DFT results

## GdLa2O3, (10-10) film, about 9 Å thick (on the ordered crystal's own axes), with Y for the outermost La
HSEsol results
remark: doubtful: this k-mesh is coarse for a metal
workfunction: 3.5 eV

## Pb2Sn2Ir (space group Pnc2, #30)
rev-vdW-DF2 results
power reflection coefficient at 589 nm: 63.96 %
RI at 193 nm: 0.722
extinction coefficient k at 193 nm: 2.189

## InCuPd6 (space group P4/mmm, #123)
r²SCAN-L results
density of states within about 0.4 eV of the Fermi energy: 0.872 states/eV per atom

## Au5Ta(10-10) surface (space group P-62m, #189), 8.5 Å film
r²SCAN+SOC results
density of states within about 0.2 eV of the Fermi energy: 0.641 states/eV per atom

## MgZrPd2 (space group P4/mmm), (110) surface, 9.1 Å film
DFT (r2SCAN) results
⟨dNN⟩: 2.737 Å
z_max − z_min of the slab's atomic positions: 7.108 Å
shortest interatomic distance d_min: 2.659 Å

## Al2Mo3Ti3 (space group R32, #155), neutral C in an interstitial position, 32-atom cell
hybrid DFT (HSE06) results
density of states within about 0.4 eV of the Fermi energy: 0.681 states/eV per atom

## Sc3CoAl3Sn2 (space group P-62m)
MACE-MPA-0 (machine-learned potential) results
ΔHf: -0.6 eV per atom

## Pt3NaO4 (space group Pm-3n, #223)
MS-PBEl results
density of states within about 0.4 eV of the Fermi energy: 0.174 states/eV per atom

## wolframite-type nickel molybdate (space group P2/c, #13)
WC results
remark: not the ground state
largest single-site spin moment (m_max): 1.500 μB
measured: NiMoO4 (C2/m): ordered moment = 1.62 μB (for Ni, 1.5 K, neutron powder diffraction)

## ordered CdS0.2Se0.2Te0.6 (space group Cm, #8), neutral missing Cd atom (next to 1 Se and 3 Te), 30-atom cell
MS1 results
net magnetic moment of the simulation cell (spin only): 0.098 μB
largest single-site spin moment (m_max): 0.033 μB

## MnRbAs (space group P4/nmm, #129), neutral missing Rb atom, 24-atom cell
DFT (LDA) results
density of states within about 0.4 eV of the Fermi energy: 0.509 states/eV per atom
net magnetic moment of the simulation cell (spin only): 0.000 μB
largest single-site spin moment (m_max): 3.633 μB

## Al5Cr2Hf (space group C2/m, #12), Ti incorporated on the Hf sublattice, 1 in 4
MS-B86bl results
remark: doubtful: it includes the strain energy of another functional's geometry
ΔE_sub: -2.5 eV

## SnZrS4 (space group P1, #1), Ta incorporated on the Sn sublattice (site 1 of 2), 1 in 4
optB88-vdW results
remark: doubtful: it includes the strain energy of another functional's geometry
ΔE_sub: -3.0 eV

## CuBaAsS4 (space group I-4, #82)
DFT (r2SCAN) results
ΔHf: -0.9 eV per atom

## ZrNaS2(11-20) surface (space group R-3m, #166), 5.4 Å film
DFT (PBEsol) results
workfunction: 3.6 eV

## Ge5Si2C (space group Pm, #6)
v2-sregTM results
density of states within about 0.4 eV of the Fermi energy: 0.104 states/eV per atom

## VBa2S4 (space group P2_1/m, #11), neutral missing S atom (site 2 of 3), 28-atom cell
N12 results
density of states within about 0.4 eV of the Fermi energy: 0.468 states/eV per atom
spin polarization near the Fermi level: 65.75 %
net magnetic moment of the simulation cell (spin only): 3.998 μB
largest single-site spin moment (m_max): 1.237 μB

## ordered Cs0.5Rb1.5PtBi2 (space group Amm2, #38)
DFT (r2SCAN) results
electron effective mass m*: 0.21 m_e

## GaCo6MgC2 (space group Fm-3m, #225), neutral missing Mg atom, 40-atom cell
v2-sregTM results
density of states within about 0.4 eV of the Fermi energy: 0.681 states/eV per atom
spin polarization near the Fermi level: -1.86 %
net magnetic moment of the simulation cell (spin only): 14.59 μB
largest single-site spin moment (m_max): 0.748 μB

## GaTi2Ge3 (space group Amm2, #38), neutral missing Ti atom (site 1 of 2), 54-atom cell
HSEsol results
density of states within about 0.4 eV of the Fermi energy: 0.305 states/eV per atom

## ordered GeZr0.5Ti0.5O3 (space group R3m, #160), Ga incorporated on the Ge sublattice (site 2 of 2), 1 in 6
DFT (PBEsol) results
remark: doubtful: two programs disagree under PBEsol
net magnetic moment of the simulation cell (spin only): 0.125 μB
largest single-site spin moment (m_max): 0.019 μB

## CuNi(10-10) surface (space group P6_3/mmc, #194), 6.4 Å film
DFT (PBEsol) results
density of states within about 0.2 eV of the Fermi energy: 1.029 states/eV per atom
spin polarization near the Fermi level: -57.38 %
largest single-site spin moment (m_max): 0.534 μB

## In5AsSb4 (space group I-4), (100) surface, 5.1 Å film
DFT (r2SCAN) results
conduction band minimum below the vacuum level: 4.3 eV

## Na2TiF6 (space group P-31m), neutral F vacancy, 27-atom cell
DFT (PBEsol) results
net magnetic moment of the simulation cell (spin only): 1 μB
largest single-site spin moment (m_max): 0.393 μB